DFT results

| Formula | Space group | System | Method | Result | experiment |
|---|---|---|---|---|---|
| Ag2RuBr6 | R-3 | - | r2SCAN+rVV10 | net moment 0.22 μB per atom | - |
| InAlSb2 | R3m | - | HSE06 | volume 32.1 Å³ per atom | - |
| SrSeO4 | I41/a | -0.75% biaxial strain in the (001) plane | PET-MAD-S 1.6 (machine-learned potential) | volume 13.8 Å³ per atom | unstrained SrSeO4 (P21/c): volume 14.52 Å³/atom (diffraction) |
| SrMg5 | P6/mmm | - | LDA (VWN) | density of states within about 0.2 eV of the Fermi level 0.583 states/eV per atom | - |